Crystal & Symmetry & System & experiment & Functional & Result \\
\hline
NbN & - & (10-10) film, about 8 Å thick, with Mo for the outermost Nb & - & PBE & work function φ 3.75 eV \\
Cu2Co2AsSb & P4mm & neutral As vacancy, 24-atom cell & - & PBE & DOS near E$_F$ (about ±0.4 eV) 0.754 states/eV per atom; largest local magnetic moment (spin contribution) 0.000 μ_B \\
galena (PbS) & Fm-3m & neutral Li interstitial, 32-atom cell, Pb-rich & - & SevenNet-l3i5 (machine-learned potential) & energy of formation -0.83 eV \\
CeNi$_2$As$_2$ & I4/mmm, #139 & - & - & PBEsol & magnetic moment 0.04 μB/atom \\
In$_4$NPAs$_2$ & R3m, #160 & neutral In vacancy (next to 1 N), calculated in a cell of 32 atoms & - & r2SCAN & DOS near E$_F$ (about ±0.4 eV) 0.270 states/eV per atom \\
W$_2$TiSnS$_8$ & C2/m, #12 & - & - & r2SCAN & volume per atom 20.8 Å³ per atom \\
Ge$_7$C & P-43m, #215 & - & - & MACE-MPA-0 (machine-learned potential) & G$_{VRH}$ 29.01 GPa; VRH-averaged elastic modulus E 77.47 GPa; ω$_{max}$(Γ) of the simulation cell 409.7 1/cm; enthalpy of mixing ΔH$_{mix}$ with respect to pure Fd-3m carbon and Fd-3m germanium 264.7 meV/atom; Poisson's ratio (Voigt–Reuss–Hill average) 0.335; empirical Vickers hardness estimate 4.380 GPa \\
anatase-type zirconium(IV) oxide & - & - & ZrO2 (P21/c): volume 11.72 Å³/atom (diffraction) & LDA & volume per atom 13.7 Å³ per atom \\